Calculated properties

crystal & symmetry & system & theory & volume [Å³ per atom] & experiment \\
\hline
CsAgTe & P$\bar{6}$m2, hexagonal & - & PET-MAD-S 1.6 (machine-learned potential) & 37.8 & - \\
Ga$_{4}$Al$_{3}$As$_{7}$ & R3m, rhombohedral & - & PET-OMAD-S (machine-learned potential) & 22.8 & - \\
Mg$_{5}$Si & P$\bar{6}$2m, hexagonal & - & revTPSS & 20.7 & - \\
Ca$_{3}$La$_{2}$ & R$\bar{3}$m, rhombohedral & at 8 GPa & DFT-r2SCAN & 31.3 & - \\
Li2BaO2 & P-3m1 & - & vdW-DF-cx & 14.1 & - \\
YPd$_{4}$Ag & F$\bar{4}$3m, cubic & - & WC & 17.1 & - \\
RuCu8 & I4/mmm & - & r2SCAN+rVV10 & 11.6 & - \\
LaGa2 & P6/mmm & - & DFT-PBEsol & 23.1 & volume 23.79 Å³/atom (diffraction) \\
stannite Cu$_{2}$CdSnTe$_{4}$ & - & +1.5% uniaxial strain along [100] & DFT (LDA) & 28.4 & - \\
Y$_{3}$CuNi$_{2}$ & P4/mmm, tetragonal & - & DFT-PBEsol & 19.0 & - \\
Rh2CuAl & P4mm & - & DFT (LDA) & 12.7 & - \\
LiCd$_{2}$GaS$_{4}$ & I$\bar{4}$2m, tetragonal & -1.5% biaxial strain in the (001) plane & PET-OMat-S (machine-learned potential) & 23.0 & - \\
Mg$_{2}$CdHgZnSe$_{5}$ & Cm, monoclinic & - & SevenNet-l3i5 (machine-learned potential) & 27.6 & - \\
Ag$_{2}$CdI$_{4}$ & P$\bar{4}$2m, tetragonal & - & DFT-r2SCAN & 38.4 & - \\
MgLaCuP$_{2}$ & P3m1, trigonal & - & r2SCANh+SOC & 20.6 & - \\
TiP2O6F2 & P-3m1 & -0.75% biaxial strain in the (0001) plane & r2SCAN+D3(BJ) & 12.6 & - \\
BaRaSr$_{4}$S$_{6}$ & C2/m, monoclinic & - & DFT-PBEsol & 28.7 & - \\
MgCd$_{4}$S$_{2}$Te$_{3}$ & R3m, rhombohedral & - & PET-MAD-S 1.6 (machine-learned potential) & 30.6 & - \\
BeO & I4/m, tetragonal & - & optB88-vdW & 8.1 & BeO (P63mc): volume 6.90 Å³/atom (diffraction) \\
TiIr$_{3}$O$_{8}$ & R$\bar{3}$, rhombohedral & - & PET-MAD-S 1.6 (machine-learned potential) & 9.7 & - \\
Hf$_{8}$Co$_{2}$MgAg & I4/mmm, tetragonal & - & DFT-PBEsol & 18.8 & - \\
CaZn5Te6 & P-31m & - & HSE12 & 25.2 & - \\
Ge$_{2}$InSbSe$_{5}$ & R3m, rhombohedral & - & DFT (LDA) & 23.7 & - \\
4H-ZnS & - & +1% uniaxial strain along [0001] & vdW-DF & 21.2 & unstrained ZnS (4-layer polytype, P63mc): volume 19.81 Å³/atom (diffraction) \\